- cubic Cs₆AuBiF₂ (space group Fm3̄m): r²SCAN volume per atom 41.0 Å³/atom
- orthorhombic CsFeS₂ (space group Immm): r2SCAN+rVV10 volume per atom 28.3 Å³/atom [experiment: volume 28.79 Å³/atom (diffraction)]
- YSb (space group P63/mmc): r2SCAN+rVV10 volume per atom 36.5 Å³/atom [experiment: YSb (Fm-3m): volume 29.28 Å³/atom (diffraction)]
- rhombohedral Ba₂GaTaO₆ (space group R3̄m): r²SCAN volume per atom 13.9 Å³/atom
- monoclinic NbIBr₃ (space group Cc): r2SCAN+D4 volume per atom 31.0 Å³/atom
- tetragonal V₂As (space group I4/mmm): r²SCAN volume per atom 14.6 Å³/atom
- Ni6GaSn (space group P-6m2): r2SCAN+rVV10 volume per atom 11.7 Å³/atom
- orthorhombic BaBiO₂Br (space group Cmcm): PBE volume per atom 24.2 Å³/atom
- monoclinic MgSO₃·5H₂O (space group Cm): r2SCAN+rVV10 volume per atom 9.5 Å³/atom
- KSmO2 (space group R-3m): r2SCAN+rVV10 volume per atom 16.9 Å³/atom
- RbBa2Cr2F11 (space group I4/mmm): r2SCAN+U+rVV10 volume per atom 16.4 Å³/atom
- β-Ca: r²SCAN volume per atom 43.3 Å³/atom [experiment: Ca (Fm-3m): volume 43.93 Å³/atom (298 K, diffraction)]
- CsZnF3 (space group Pm-3m): PBE0 volume per atom 15.2 Å³/atom
- orthorhombic NaLi₃Cr₃F₁₂ (space group Pnnn): r2SCAN+U volume per atom 11.0 Å³/atom
- cubic Ta₂Co (space group Fd3̄m): r²SCAN volume per atom 15.7 Å³/atom [experiment: Ta2Co (I4/mcm): volume 15.49 Å³/atom (diffraction)]
- orthorhombic Cs₂CoP₂ (space group Cmcm): r²SCAN volume per atom 30.2 Å³/atom
- alpha-NaMnO₂: r²SCAN volume per atom 10.7 Å³/atom [experiment: volume 10.70 Å³/atom (diffraction)]
- monoclinic MnRuF₅ (space group C2/c): r²SCAN volume per atom 13.6 Å³/atom
- monoclinic ICl (space group P2₁/c): r2SCAN+D4 volume per atom 34.9 Å³/atom [experiment: volume 35.72 Å³/atom (diffraction)]
- TiTaNi (space group Fddd): PBE volume per atom 15.3 Å³/atom
- ZrV2 (space group P63/mmc): r²SCAN volume per atom 17.0 Å³/atom [experiment: ZrV2 (Fd-3m): volume 17.01 Å³/atom (diffraction)]
- hexagonal Li₃BO₃ (space group P6₃/m): r²SCAN volume per atom 10.6 Å³/atom [experiment: Li3BO3 (P21/c): volume 8.74 Å³/atom (diffraction)]
- hexagonal YNi₄Be (space group P6/mmm): PBEsol volume per atom 12.5 Å³/atom
- W6Ni3Si4 (space group C2/m): r²SCAN volume per atom 12.9 Å³/atom